DFT results

Compound  Symmetry  System  Functional  Remark  Result  expt.
K₃Cu₃P₂  R3̄m, No. 166  -  PBEsol  -  bulk modulus 31 GPa  -
yavapaiite-type BaGeP₂O₈  -  -  M11  -  calculated band gap 11.89 eV  -
SrCd₂Bi₂  P3̄m1, No. 164  -  LDA  -  average volume per atom 30.3 A^3/atom  -
wurtzite ZnO  -  -  SevenNet-l3i5 (machine-learned potential)  -  average volume per atom 12.4 A^3/atom  volume = 11.80 Å³/atom (diffraction)
Be₅Se₂Te₃  I4̄m2, No. 119  at 3 GPa  r2SCAN  -  change in cell volume -4.065 %  -
Ni₃PdC  Pm3̄m, No. 221  -  PBEsol  without LO-TO splitting  highest-frequency Γ mode without LO–TO splitting 498 cm⁻¹  -
MgZnSe₂  P4̄m2, No. 115  +0.75% biaxial strain in the (001) plane  LDA  -  strain energy 0.467 meV/atom; average in-plane normal stress (+ tensile, − compressive) 0.461 GPa  -
InAuO₂  P6₃/mmc, No. 194  -  HSE06  -  average volume per atom 14.7 A^3/atom  -
Na2SnCl4F2  C2/m  -  r2SCAN  -  electron effective mass m* 0.65 m₀  -
Rb₂AuH₅  I4mm, No. 107  on the lattice of Cs2AuH5  HISS  -  calculated lowest direct bandgap 2.942 eV  -
GaO  Immm, No. 71  +3% biaxial strain in the (001) plane  r2SCAN  -  strain energy 19.19 meV/atom; average in-plane normal stress (+ tensile, − compressive) 7.286 GPa  -
NiRe₂O₈  P3̄m1, No. 164  +3% biaxial strain in the (0001) plane  mBJ  -  calculated band gap 4.08 eV  -
BiHBr₂  P6₃/mmc, No. 194  -  rVV10  -  calculated band gap 0.84 eV  -
Ca₂VAsO₇  Cm, No. 8  -0.5% uniaxial strain along [100]  r2SCAN  -  lowest Γ-point phonon frequency excluding acoustic modes (imaginary reported as negative) 109.4 cm⁻¹; average electronic part of the relative permittivity 3.163; zero-frequency electronic refractive index (directional average) 1.778  -
TiAl3-type VPt₃  -  -0.75% uniaxial strain along [110]  PET-OMat-S (machine-learned potential)  -  strain energy 0.779 meV/atom; uniaxial stress (+ tensile, − compressive) -2.287 GPa  -
BaSrF₂  R3̄m, No. 166  -  r2SCAN  -  average volume per atom 28.4 A^3/atom  -